Calculated properties

DFT (PBEsol) predicts that Zn2CdHgS3Se (Pm) (-1.2% biaxial strain in the (001) plane) has a V/N of 22 A^3/atom.
MS1 gives Rb2AuH (R-3m) a V/N of 36 A^3/atom.
DFT (r2SCAN) predicts that triclinic magnesium cadmium zinc selenide (MgCdZnSe3) (P1, No. 1) has a V/N of 26 A^3/atom.
DFT (PBEsol) predicts that rhombohedral magnesium cadmium palladium silicide (Mg3CdPd6Si2) (R3m, No. 160) has a V/N of 16 A^3/atom.
DFT (PBEsol) predicts that trigonal Al2Ga2N3As (P3m1, No. 156) has a V/N of 13 A^3/atom.
HSE06+D3(BJ) predicts that monoclinic CoAsO4 (C2/m, No. 12) has a V/N of 10 A^3/atom.
DFT (r2SCAN) gives cubic intermetallic FeGaSn (F-43m, No. 216) (remark: not the ground state; doubtful) a V/N of 17 A^3/atom.
SevenNet-l3i5 (machine-learned potential) gives cubic intermetallic WAl3 (Pm-3m, No. 221) a V/N of 15 A^3/atom.
hybrid DFT (HSE06) predicts that tetragonal rubidium sodium zinc phosphide (RbNaZn2P2) (P4mm, No. 99) has a V/N of 23 A^3/atom.
DFT (r2SCAN) gives tetragonal intermetallic Ta2CuAl5 (P4/mmm, No. 123) a V/N of 15 A^3/atom.
r2SCAN+D4 gives AgAuBi2O4 (C2/m) a V/N of 18 A^3/atom.
vdW-DF3-opt1 predicts that trigonal lithium iodide (LiI) (P-3m1, No. 164) has a V/N of 31 A^3/atom. Experimentally, LiI (Fm-3m) has a volume of 27.00 Å³/atom (diffraction).
DFT (r2SCAN) predicts that rhombohedral nickel carbide (Ni3C) (R-3c, No. 167) (+2% axial strain in the [11-20] direction) has a V/N of 10 A^3/atom.
optPBE-vdW gives LaPdGa6 (P4/mmm) a V/N of 20 A^3/atom.
DFT (PBEsol) gives BeAg2SnTe2Se2 (C2) a V/N of 26 A^3/atom.
N12 predicts that In6NP2As3 (P3m1) (+2% biaxial strain in the (0001) plane) has a V/N of 26 A^3/atom.
DFT (r2SCAN) predicts that orthorhombic intermetallic MgY2Rh2 (Immm, No. 71) (pressure: 6 GPa) has a V/N of 20 A^3/atom.
hybrid DFT (HSE06) gives rhombohedral yttrium sulfide (Y3S2) (R-3m, No. 166) a V/N of 24 A^3/atom.
PET-OMat-S (machine-learned potential) predicts that tetragonal intermetallic TaVSn2 (I4mm, No. 107) has a V/N of 21 A^3/atom.
DFT (PBEsol) gives Rb2HOBr (P21/m) (-1% uniaxial strain along [001]) a V/N of 25 A^3/atom.
DFT-LDA predicts that Cd2HgS2Te (P3m1) has a V/N of 27 A^3/atom.
optB86b-vdW gives tetragonal intermetallic Hf2CuNi3Al2 (P-4m2, No. 115) a V/N of 14 A^3/atom.
DFT (r2SCAN) predicts that In4As3Sb (P3m1) has a V/N of 30 A^3/atom.
SevenNet-l3i5 (machine-learned potential) predicts that tetragonal Cs2K2OI2 (I4/mmm, No. 139) has a V/N of 42 A^3/atom.
SG4 gives monoclinic tungsten phosphide (WP2) (C2/m, No. 12) a V/N of 14 A^3/atom. In experiments on WP2 (C2/m), the volume is 14.60 Å³/atom (diffraction).
mBEEF predicts that tetragonal Mg4ZnS4Te (I-4, No. 82) has a V/N of 24 A^3/atom.
DFT-LDA predicts that monoclinic AsSBr (P21/m, No. 11) has a V/N of 24 A^3/atom.
DFT-LDA predicts that MgCdGe2Bi3As (P1) has a V/N of 30 A^3/atom.
AM05 gives trigonal intermetallic MgZr (P-3m1, No. 164) a V/N of 23 A^3/atom.
DFT (r2SCAN) predicts that GeSiC2 (P-4m2) (+2.4% biaxial strain in the (001) plane) has a V/N of 11 A^3/atom.
DFT (PBEsol) gives α-SnS (pressure: 3 GPa) a V/N of 22 A^3/atom. Experiment gives SnS (Pnma) at ambient pressure a volume of 24.54 Å³/atom (diffraction).
DFT (PBEsol) predicts that tetragonal intermetallic LaYBi (P4/nmm, No. 129) has a V/N of 31 A^3/atom.